Calculated properties

DFT (PBE) predicts that trigonal Rh6Lu2Ba (P-3m1, #164) has a volume per atom of 18.5 Å^3/atom.
DFT (r2SCAN) predicts that monoclinic Ta3CuBa4O12 (Cm, #8) has a volume per atom of 14.4 Å^3/atom.
DFT (PBE) predicts that tetragonal SnIrCs (P4/nmm, #129) has a volume per atom of 34.4 Å^3/atom.
optB86b-vdW predicts that 2H-niobium diselenide (P6_3/mmc, #194) has a volume per atom of 21.5 Å^3/atom. In the lab, NbSe2 (P63/mmc) shows a volume of 21.44 Å³/atom (diffraction).
DFT (r2SCAN) predicts that hexagonal Sn3AlNb5 (P6_3/mcm, #193) has a volume per atom of 18.7 Å^3/atom.
DFT (r2SCAN) gives HoPdGe (Imm2) a volume per atom of 19.1 Å^3/atom.
r²SCAN+rVV10 gives tetragonal zirconium dihydride a volume per atom of 9.1 Å^3/atom. In experiments on ZrH2 (I4/mmm), the volume is 9.13 Å³/atom (diffraction).
DFT (r2SCAN) gives orthorhombic La2LiHO3 (Immm, #71) a volume per atom of 12.4 Å^3/atom.
DFT (r2SCAN) gives rhombohedral TaIrCa2O6 (R-3, #148) a volume per atom of 11.9 Å^3/atom.
DFT (r2SCAN) gives tetragonal InPt2Zr2 (P4/mbm, #127) a volume per atom of 19.5 Å^3/atom.
r²SCAN+rVV10 gives CsPd3Bi2 (I4mm) a volume per atom of 26.4 Å^3/atom.
DFT (r2SCAN) predicts that ScPd2Bi (Fm-3m) has a volume per atom of 18.8 Å^3/atom.
DFT (r2SCAN) gives CaAl2Si2 (P-3m1) a volume per atom of 21.1 Å^3/atom. When CaAl2Si2 (P-3m1) is measured, the volume is 21.11 Å³/atom (diffraction).
DFT (r2SCAN) predicts that cubic IrTbSb (F-43m, #216) has a volume per atom of 23.4 Å^3/atom.
r²SCAN+rVV10 predicts that cubic Ta3Sb (Pm-3n, #223) has a volume per atom of 18.1 Å^3/atom. Experiment gives it a volume of 18.24 Å³/atom (diffraction).
DFT (r2SCAN) gives triclinic In12Mg11Y10O44 (P1, #1) a volume per atom of 13.4 Å^3/atom.